Within DFT-PBE, a (110) slab of WGe2 (tungsten digermanide) in #139 (9.5 Å film) is found to have a mean distance to the closest neighbouring atom of 2.591 Å, a vertical distance between the film's topmost and bottommost nuclei of 7.366 Å and a minimum nearest-neighbour distance of 2.562 Å. Within HSEsol, an atomically thin sheet of GaSe (gallium selenide) (under -1% of biaxial strain in its plane) is found to have a valence band maximum below the vacuum level of 6.52 eV. Within DFT-PBEsol, the (010) surface of Ge2N2O in Cmc21 (11.6 Å film) is found to have a surface formation energy of 1.62 J/m². Within HSE06@PBE, M'-yttrium tantalate(010) in #13 (5.4 Å film) is found to have a computed direct band gap of 6.646 eV. Experiment gives bulk YTaO4 (C2/c) a band gap of 5.0 eV (transmittance). Within DFT-PBEsol, Hf2CrCN2 in #107 is found to have a net magnetic moment μ of 0.44 μ_B/atom. Sn2SiGe3 in #156 was studied in DFT (r2SCAN), where its N(E) within ~0.4 eV of E_F equals 0.055 states/eV per atom. Ge2BiSbTe5 in #8 was studied in DFT-PBEsol, where its mean atomic volume equals 30.7 A^3/atom. MgHfTa2O8 in P2 was studied in DFT-PBE, where its unit-cell parameter a equals 4.806 Å, its b lattice parameter equals 5.762 Å and its c lattice constant equals 5.131 Å. CdAlInO4 in Imma was studied in MACE-MPA-0 (machine-learned potential), where its aggregate shear-wave velocity V_S equals 3.055 km/s and its θ_D from elastic constants equals 438.8 K. Within DFT (LDA), 2H-aluminum phosphide is found to have a unit-cell parameter a of 3.841 Å, a c lattice constant of 6.309 Å, a theoretical density of 2.388 g/cm3, a mean distance to the closest neighbouring atom of 2.354 Å and a minimum nearest-neighbour distance of 2.354 Å. When AlP (cubic, F-43m) is measured, the density is 2.4 g/cm³ (300 K). Within DFT-PBEsol, VFe(110) in #221 (16.1 Å film) is found to have a surface formation energy of 2.63 J/m². A neutral iron-site vacancy (next to 4 Co and 8 Cu) in Fe2Co3Cu3 in #99 (32-atom cell) was studied in DFT-PBEsol, where its average nearest-neighbor outward relaxation at the defect site equals -0.027 Å and its maximum host-atom displacement equals 0.045 Å. Within DFT-PBE, a neutral Pb-on-Si antisite in SnPb2SiGe4 in Amm2 (32-atom cell) is found to have an average nearest-neighbor outward relaxation at the defect site of 0.259 Å and a maximum host-atom displacement of 0.283 Å. Within PET-OMat-S (machine-learned potential), neutral interstitial nitrogen in TiNbC in #156 (27-atom cell, from the pure elements) is found to have a formation energy of -3.08 eV. TiPtSe2Te2 in #156 was studied in DFT-PBE (remark: doubtful: it includes the strain energy of another functional's geometry), where its heat of formation equals -0.57 eV atom⁻¹. InGa2P3 in #119 was studied in HSE06@PBE, where its computed bandgap equals 2.02 eV. Within PET-OMAD-S+D3(BJ) (machine-learned potential), an atomically thin sheet of AuI (gold(I) iodide) in #138 (2 layers) is found to have a cleavage energy of 0.60 J/m². Y2SiGeO7 in #8 was studied in PBE0@PBE, where its computed bandgap equals 7.12 eV. Within mBJ, Hf2SiGeO8 in #71 is found to have a computed bandgap of 3.48 eV. A gallium dopant on a germanium site (site 2 of 2) in a sheet of GeAsSe (1 in 8) was studied in HSE03, where its computed maximum gap around the Fermi energy equals 2.266 eV, its computed energy separation between the highest filled and lowest empty states equals 0.166 eV and its maximum atom-resolved spin moment equals 0.151 Bohr magnetons. Zr substituting for Hf in Ti2HfCN2 in P-3m1 (1 in 4) was studied in vdW-DF, where its N(E) within ~0.4 eV of E_F equals 0.332 states/eV per atom. Within PET-MAD-S 1.6 (machine-learned potential), ZrHf2TaNbN5 in #44 is found to have a frequency of the highest optical mode at Γ in the computed cell of 538.4 cm^-1. CsAlS2 in #15 was studied in DFT (r2SCAN), where its θ_D from elastic constants equals 180.0 K. Bi substituting for Pb in PbCdSSe in R3m (1 in 7) was studied in DFT-PBE, where its computed maximum gap around the Fermi energy equals 0.538 eV and its computed energy separation between the highest filled and lowest empty states equals 0.000 eV. Ir3Ru in #44 was studied in PET-OMAD-S (machine-learned potential), where its mean atomic volume equals 13.8 A^3/atom. A sulfur dopant on a nitrogen site (site 5 of 6) in Ga2AlN3 in #8 (16.7% S) was studied in DFT-PBE, where its unit-cell parameter a equals 12.38 Å, its b lattice parameter equals 3.264 Å, its c lattice constant equals 7.962 Å, its ⟨d_NN⟩ (dopant site, 4-fold coordination) equals 2.320 Å and its per-atom volume change ΔV/V_0 equals 13.39 %. Within optB88-vdW, Bi3SbSeTe5(010) in #8 (8.6 Å film) is found to have a valence band maximum below the vacuum level of 4.88 eV. Within DFT (LDA), BaSnGe2 in #63 is found to have an average distance d_avg from Ge to the 10 nearest atoms of 3.138 Å. As substituting for Si (next to 5 Si and 5 W) in W3GeSi5 in Imm2 (1 in 15) was studied in DFT-PBE, where its ΔE_sub equals 1.21 eV. Within PET-OMAD-S (machine-learned potential), Al10As2Sb5P3 in Pm is found to have a Hill shear modulus of 32.17 GPa, a Young's modulus (Voigt–Reuss–Hill average) of 82.21 GPa, a frequency of the highest optical mode at Γ in the computed cell of 415.2 cm^-1 and an E_mix (ref. Al5AsSb4 and Al5AsP4, both R3m) of 25.43 meV atom⁻¹. A (010) slab of YNbO4 (yttrium niobate) in #44 (13.2 Å film) was studied in HSE06@PBE, where its computed direct band gap equals 5.479 eV. When bulk YNbO4 (C2/c) is measured, the optical gap is 4.4 eV (luminescence excitation spectrum). CuZr2(110) in #139 (6.8 Å film) was studied in MS2, where its workfunction equals 3.91 eV.